Simulation summary

Crystal & Space group & Case & experiment & Functional & Remark & Result \\
\hline
orthorhombic Pt$_5$Zn$_3$ & #65 & +1% uniaxial strain along [001] & - & TM & - & calculated bandgap energy 0.00 eV \\
monoclinic C$_{16}$H$_{28}$CuN$_2$O$_2$ & #15 & -2.25% biaxial strain in the (100) plane & unstrained C16H28CuN2O2 (C2/c): volume = 9.14 Å³/atom (173 K, diffraction) & rVV10 & - & cell volume per atom 8.4 Å^3/atom \\
palmierite-type Ba$_3$Nb$_2$O$_8$ & - & at 3 GPa & Ba3Nb2O8 (R-3m) at ambient pressure: volume = 17.29 Å³/atom (diffraction) & MS1 & - & cell volume per atom 17.0 Å^3/atom \\
orthorhombic Ti$_4$MoGeSi$_2$ & #44 & +2.4% biaxial strain in the (001) plane & - & r2SCAN+SOC & - & electronic density of states near the Fermi level (within about 0.2 eV) 0.578 states/eV per atom \\
tetragonal Cs$_2$MnBr$_4$ (cesium tetrabromomanganate(II)) & #139 & on the lattice of Cs2MnCl4 & - & r2SCAN+rVV10 & - & maximum atom-resolved spin moment 4.523 μ_B \\
tetragonal Pu$_2$Pt$_2$Sn & #127 & - & - & LDA (VWN) & - & magnetic moment 2.03 Bohr magnetons per atom \\
CIN & R3m & - & - & HSE06+D3 & doubtful & directional harmonic mean hole mass ⟨1/m$_h$*⟩⁻¹ 2.029 m₀ \\
tetragonal Nb$_5$WCo$_4$ & #123 & - & - & SOGGA & - & electronic density of states near the Fermi level (within about 0.2 eV) 1.107 states/eV per atom \\
monoclinic InGaAlSb$_3$ & #8 & +3% uniaxial strain along [001], other dimensions held & - & HSE06 & - & calculated lowest direct bandgap 0.760 eV; energy difference ΔE with respect to the unstrained lattice 6.758 meV per atom; tension-positive uniaxial stress 2.302 GPa \\
tetragonal UGeS & #139 & - & - & PBEsol & - & second-order elastic constant C$_{12}$ 117.2 GPa; second-order elastic constant C$_{13}$ 48.22 GPa; second-order elastic constant C$_{33}$ 177.4 GPa; second-order elastic constant C$_{44}$ 76.96 GPa; ν$_H$ 0.220; longitudinal wave velocity of the polycrystalline aggregate 4.582 km s⁻¹ \\
orthorhombic BaCaLi$_2$Bi$_4$ & #74 & - & - & r2SCAN & - & calculated bandgap energy 0.00 eV \\
monoclinic NpSi$_2$ (neptunium disilicide) & #15 & +2.4% uniaxial strain along [010] & - & LDA & - & calculated bandgap energy 0.00 eV \\
cubic PdCu$_4$Sn & #216 & - & - & HSE06 & - & electronic density of states near the Fermi level (within about 0.2 eV) 0.389 states/eV per atom \\
IrRhSn4 & P4/mmm & - & - & SCAN & - & formation enthalpy -0.42 eV/atom \\
orthorhombic SrCaMg$_2$Ag$_4$ & #25 & - & - & r2SCAN & - & cell volume per atom 24.4 Å^3/atom \\
tetragonal La$_2$Mg$_5$Si$_3$ & #99 & - & - & HSE06 & - & electronic density of states near the Fermi level (within about 0.2 eV) 0.277 states/eV per atom \\
tetragonal CSe$_2$ (carbon diselenide) & #136 & - & - & optB86b-vdW & doubtful & directional harmonic mean hole mass ⟨1/m$_h$*⟩⁻¹ 0.975 m₀ \\
tetragonal TiCoAl$_2$ & #123 & - & - & TPSS & - & calculated bandgap energy 0.00 eV \\
rhombohedral V$_2$WRe$_2$ & #166 & - & - & HSE06 & - & cell volume per atom 14.1 Å^3/atom \\
tetragonal Fr$_2$NaLiSe$_2$ & #115 & +3% uniaxial strain along [100] & - & PET-MAD-S 1.6 (machine-learned potential) & - & cell volume per atom 33.0 Å^3/atom \\
cubic Zn$_5$NiSe$_8$ & #216 & - & - & r2SCAN & - & electronic density of states near the Fermi level (within about 0.4 eV) 0.707 states/eV per atom \\
Ti3PbO & Cmcm & - & - & PBEsol & - & electronic density of states near the Fermi level (within about 0.2 eV) 0.810 states/eV per atom \\
cubic Re$_3$Si & #225 & - & - & HSE06 & - & bulk modulus 351 GPa \\
tetragonal YScSe & #129 & on the lattice of YScTe & - & r2SCAN & - & mean NN distance 3.040 Å; avg. NN distance at the Se site (9 neighbors) 3.084 Å \\